Simulation summary

idealized high-cristobalite gallium phosphate
functional: DFT-HSE06
mean atomic volume: 18.6 Å³ per atom
lab value: GaPO4 (P3121): volume 12.60 Å³/atom (173 K, diffraction)